Simulation summary

Crystal	Symmetry	System	Functional	Result	measured
ScZnInO4	R3m, rhombohedral	sheared by +3% between the [0001] and [1-100] axes	PBE	conduction-band effective mass 0.26 mₑ	-
LiTaO3	Cmcm	-1% biaxial strain in the (100) plane	PBEsol	lowest Γ-point phonon frequency excluding acoustic modes (imaginary reported as negative) 68.06 1/cm	-
Cs2GeF6	Fm-3m, cubic	-	r2SCAN	static dielectric constant κ 5.0	-
HfTi2IrSi4	Pm, monoclinic	+1.2% (001) biaxial strain	r2SCAN	V/N 15.1 A^3/atom	-
BaAl2TiO6	P4/mmm, tetragonal	-	PBEsol	harmonic average of the effective mass of holes over crystal directions 1.673 mₑ	-
BaTiO3	P63/mmc	-	PBE	calculated energy gap 1.66 eV	BaTiO3 (P4mm): band gap = 3.2 eV
ordered Ga1.5Al0.5O3	Cm, monoclinic	ε_[001] = -2%, uniaxial	GFN1-xTB (tight binding)	V/N 10.9 A^3/atom	-
SnGe	Imm2	+2.4% biaxial strain in the (100) plane	GFN1-xTB (tight binding)	V/N 28.9 A^3/atom	-
CsAlO2	Fd-3m, cubic	-	LDA	Poisson's ratio (Voigt–Reuss–Hill average) 0.302; isotropic aggregate V_P 5.879 km s⁻¹; transverse sound velocity v_t of the polycrystalline aggregate 3.132 km s⁻¹; elastic Debye temperature θ_D 411.9 K	-
Mn3O4	F-43m	-	LDA	density of states within about 0.4 eV of the Fermi energy 0.706 states/eV per atom; spin polarization near the Fermi level 53.50 %; largest local spin magnetic moment μ_spin 4.305 μ_B	Mn3O4 (hausmannite, I41/amd): ordered moment = 3.17 μB (for Mn, 29 K, octahedral B' site)
Ba2ScBiO6	P4/mmm, tetragonal	-	MACE-MPA-0 (machine-learned potential)	bulk modulus 107 GPa	-
HfTiV2O8	Cmm2, orthorhombic	+2% (010) biaxial strain	r2SCAN	longest V–neighbour distance in the first coordination sphere 1.974 angstrom; out-of-plane strain ε_⊥ for the (010) orientation -0.228 %	-
Nb2WCrN4	Amm2	+1% biaxial strain in the (001) plane	PBEsol	density of states within about 0.2 eV of the Fermi energy 0.390 states/eV per atom; spin polarization near the Fermi level 57.47 %; largest local spin magnetic moment μ_spin 1.494 μ_B; strain energy per atom 4.418 meV per atom; half-trace of the in-plane stress tensor (compression negative) 7.198 GPa	-
Sn6Ge2SSe5Te2	Pm	-	PET-OMat-S (machine-learned potential)	V/N 28.7 A^3/atom	-
VReSe4	P-6m2, hexagonal	at 1.5 GPa	rev-vdW-DF2	density of states within about 0.2 eV of the Fermi energy 0.902 states/eV per atom; spin polarization near the Fermi level 8.05 %; largest local spin magnetic moment μ_spin 0.259 μ_B	-
Pb3S2Se	I4/mmm, tetragonal	-	LDA	V/N 25.3 A^3/atom	-